Computed values

We ran GGA-PBEsol on CsZn4P2As in P4/mmm and found that its volume is 21.4 Å³ per atom. When Cd3Zn5S6Se2 in P3m1 is calculated with r2SCAN meta-GGA, the energy of formation is -0.87 eV per atom. When Ti3Se in Cmcm (on the lattice of Ti3S) is calculated with GGA-PBEsol, the lowest optical phonon at the zone centre (negative if imaginary) is 101.5 cm⁻¹. We ran r2SCAN meta-GGA on orthorhombic perovskite bismuth indate in Pna2_1 and found that its volume is 14.1 Å³ per atom. In experiments on it, the volume is 13.99 Å³/atom (diffraction). We ran r2SCAN meta-GGA on HfPd2Au in Fmmm and found that its density of states within about 0.4 eV of the Fermi level is 0.288 states/eV per atom. When Ag2ZnHfTe4 in I-42m is calculated with r2SCAN meta-GGA, the lowest optical phonon at the zone centre (negative if imaginary) is 33.05 cm⁻¹. We ran GGA-PBEsol on PbWF6 in R-3 and found that its density is 5.889 g/cm³, its mean distance to the nearest neighbour is 2.020 Å, its lattice constant a is 5.512 Å, its lattice constant c is 16.24 Å and its mean distance from the W site to its 6 nearest neighbours is 1.955 Å. We ran r2SCAN meta-GGA on Sc2Sn2O7 in C2/m and found that its volume is 14.4 Å³ per atom. We ran GGA-PBEsol on nitratine (sodium nitrate) and found that its lowest optical phonon at the zone centre (negative if imaginary) is 65.64 cm⁻¹. When MgZn4Se4Te in Imm2 is calculated with HSE06 hybrid DFT, the calculated smallest direct gap is 2.161 eV. When Ti3Pt3Ge2Pb in I-4m2 is calculated with PET-OMAD-S (machine-learned potential), the volume is 18.3 Å³ per atom. When InGa2AlP4 in P-42m is calculated with r2SCAN+D4, the mean electronic relative permittivity is 8.922 and the long-wavelength refractive index (mean over directions) is 2.987.